When the (001) orthorhombic AgY2Se surface [No. 63] (6.2 Å film) is calculated with LDA (remark: doubtful), the workfunction is 2.85 eV. We ran HSE06 on the (001) orthorhombic GaHg2CsSe4 surface [No. 23] (4.6 Å film) and found that its specific surface energy is 0.09 J m-2. We ran r²SCAN on a neutral Al antisite on the Ir site (Al_{Ir}) in tetragonal Al2Cu2NiIrTi2 [No. 115] (32-atom cell) and found that its average DOS within approximately ±0.4 eV of the Fermi level is 0.460 states/eV per atom. When a Hf atom occupying a Sn lattice site (Hf_{Sn}) in rock-salt tin selenide (12.5% Hf) is calculated with HSE06, the calculated max. energy gap near E_F is 0.233 eV and the calculated energy separation between the highest filled and lowest empty states is 0.000 eV. Experimentally, undoped SnSe (B29, Pnma) has a band gap of 0.88 eV. We ran GGA-PBEsol on monoclinic Co5FeMn2Hf4 [No. 12] and found that its E_form is -0.37 eV/atom. When a Sc atom occupying a Ti lattice site (Sc_{Ti}) (next to 2 Au, 6 Ga and 4 Ti) in orthorhombic Ga5AuTi6 [No. 71] (1 in 18) is calculated with PET-OMat-S (machine-learned potential), the substitution energy is -0.02 eV. When a neutral F vacancy defect (v_{F}) in trigonal ZrAgCsF6 [No. 149] (54-atom cell) is calculated with GGA-PBEsol, the net spin magnetisation per cell is 1 μB and the maximum local spin moment is 0.161 μB. When trigonal Ac2O3 (actinium oxide) [No. 164] is calculated with HSE06, the lattice parameter a is 4.077 Å and the c lattice constant is 6.320 Å. When it is measured, a = 4.08, c = 6.3 Å (hexagonal). We ran HISS on the (10-10) hexagonal Ga2Cu3Mg surface [No. 194] (7.2 Å film) (remark: doubtful) and found that its average DOS within approximately ±0.2 eV of the Fermi level is 0.328 states/eV per atom. We ran r²SCAN on the (010) orthorhombic Al6Co5Fe surface [No. 65] (12.0 Å film) and found that its average DOS within approximately ±0.2 eV of the Fermi level is 0.475 states/eV per atom. We ran HSE06+D3(BJ) on an As atom occupying a Te lattice site (As_{Te}) (next to 1 Sn, 1 Ti and 1 Zr) in monoclinic SnTiZr2Te8 [No. 10] (1 in 16) and found that its substitution energy is 1.02 eV. We ran MACE-MPA-0+D3(BJ) (machine-learned potential) on SbSeI [Pnma] and found that its E_form is -0.51 eV/atom. When SbSeI (Pnma) is measured, the formation enthalpy is -77.31 kJ/mol (powder, 298 K, electromotive force). When the (110) tetragonal CuPt5Co4 surface [No. 123] (7.6 Å film) is calculated with r²SCAN+rVV10, the average DOS within approximately ±0.2 eV of the Fermi level is 0.835 states/eV per atom, the spin polarization around the Fermi energy is -50.16 % and the maximum local spin moment is 2.275 μB. We ran GGA-PBEsol on a neutral In vacancy defect (v_{In}) (site 3 of 4) in monoclinic AlIn4ScN6 [No. 5] (36-atom cell, from the pure elements) and found that its formation enthalpy is 6.19 eV. We ran PET-OMat-S (machine-learned potential) on the (11-20) trigonal Pd2LaCaAs2 surface [No. 164] (6.4 Å film) and found that its specific surface energy is 1.04 J m-2. We ran EV93 on trigonal ScAcTeO6 [No. 149] and found that its calculated minimum direct band gap is 3.583 eV. We ran r²SCAN on a Fe atom occupying a Ru lattice site (Fe_{Ru}) (site 2 of 2) in rhombohedral Cu3RuO6 [No. 148] (1 in 4) and found that its lattice parameter a is 8.688 Å, its c lattice constant is 9.111 Å, its average distance from the dopant site to its 6 nearest neighbors is 1.883 Å and its relative change in mean atomic volume is -1.353 %. We ran rVV10 on triclinic WTaS3Se [No. 1] and found that its average DOS within approximately ±0.4 eV of the Fermi level is 0.488 states/eV per atom. When rhombohedral HgBeS2 [No. 160] is calculated with r²SCAN+D4, the m_e* is 0.17 m_e. We ran HSE06 on a Mo atom occupying a Ti lattice site (Mo_{Ti}) in AlTi2C MAX phase (1 in 16) and found that its average DOS within approximately ±0.4 eV of the Fermi level is 0.291 states/eV per atom. When the (110) orthorhombic ZnSr2PAs surface [No. 36] (12.2 Å film) is calculated with HSE06, the nearest-neighbor distance averaged over all atoms is 2.637 Å, the slab thickness d between the centres of the outermost atoms is 12.12 Å and the shortest interatomic distance is 2.356 Å. We ran BEEF-vdW on a neutral Cu vacancy defect (v_{Cu}) (site 3 of 3) in monoclinic Cu6Ni6La [No. 12] (26-atom cell, from the pure elements) (remark: doubtful: it includes the strain energy of another functional's geometry) and found that its formation enthalpy is 0.82 eV. When the (010) orthorhombic MoZrGe surface [No. 62] (7.1 Å film) is calculated with WC, the average DOS within approximately ±0.2 eV of the Fermi level is 0.617 states/eV per atom. When monoclinic GaBi3O6 [No. 14] is calculated with HSE06, the calculated minimum direct band gap is 3.093 eV. We ran rev-vdW-DF2 on N substituting for O (site 8 of 8) in Al2TaNbO8 [Cm] (12.5% N) and found that its calculated energy separation between the highest filled and lowest empty states is 0.558 eV. We ran HSE06 on the (001) surface of Ca2WO5 [C2] (10.7 Å film) and found that its calculated minimum direct band gap is 5.284 eV. When zircon-type ScPO4 [I41/amd] is calculated with GGA-PBEsol, the E_form is -3.03 eV/atom. When orthorhombic AlInSr3Si2 [No. 44] is calculated with GGA-PBEsol (remark: without LO-TO splitting), the top zone-centre optical mode is 363 cm-1. We ran HSE06 on the (110) surface of AgHS [Ama2] (10.8 Å film) and found that its IP is 6.01 eV. When an Al atom occupying a Ga lattice site (Al_{Ga}) (site 4 of 5) in monoclinic ordered In0.375Ga0.625Se0.75S0.25 [No. 6] (1 in 10) is calculated with LDA (remark: doubtful: it includes the strain energy of another functional's geometry), the substitution energy is -0.44 eV. When the (010) monoclinic SnGaBa2As surface [No. 11] (6.9 Å film) is calculated with HSE12, the IP is 3.56 eV. We ran LDA on a neutral Al vacancy defect (v_{Al}) in monoclinic AlY4Se2 [No. 11] (28-atom cell) and found that its average DOS within approximately ±0.4 eV of the Fermi level is 0.780 states/eV per atom.